* HfO6Pb2Ti [P4mm, #99], +2% equibiaxial strain in (001): PET-OMat-S (machine-learned potential) strain energy 7.137 meV per atom, average of the two in-plane principal stresses (tension taken as positive) 4.210 GPa
* β-silver tetraiodomercurate, +2.4% equibiaxial strain in (001), other strain components zero: HSE06@PBE calculated bandgap 2.18 eV; vs experimental value: Ag2HgI4 (I-4): band gap 2.45 eV (nanostructure, diffuse reflectance)
* Ga2PSb [R3m, #160], -0.5% equibiaxial strain in (0001): DFT-PBE density of states N(E) averaged over approximately EF ± 0.2 eV 0.048 states/eV per atom, strain energy 0.590 meV per atom, average of the two in-plane principal stresses (tension taken as positive) -0.641 GPa
* Ge2Sb2SeTe4 [Cm]: DFT-r2SCAN a-axis lattice constant 13.58 Å, lattice parameter b 6.016 Å, cell length c 9.604 Å, calculated density 5.779 g cm⁻³, ⟨dNN⟩ 2.761 Å, β (conventional cell) 134.3 °
* F4ScTl [P4/mmm, #123], +3% [001] uniaxial strain: DFT-PBEsol lowest Γ-point phonon frequency excluding acoustic modes (imaginary reported as negative) -65.83 cm⁻¹, mean clamped-ion dielectric constant 2.741, n_avg (long-wavelength limit, mean over directions) 1.656, Δn (ne − no) -0.026
* La2SSe2 [P-6m2, #187], +1.2% equibiaxial strain in (10-10): PET-MAD-S 1.6+D3(BJ) (machine-learned potential) average volume per atom 34.6 Å^3/atom
* Gd2Ti2O5S2 [I4/mmm]: PBE+U a-axis lattice constant 3.824 Å, cell length c 23.17 Å; vs experimental value: a = 3.802, c = 22.908 Å (powder X-ray diffraction refinement)
* MgO3Zn2 [P3m1, #156], P3m1-ordered, unlike-pair fraction 33%: DFT-PBE calculated density 4.572 g cm⁻³, ⟨dNN⟩ 1.996 Å, a-axis lattice constant 3.293 Å, cell length c 15.71 Å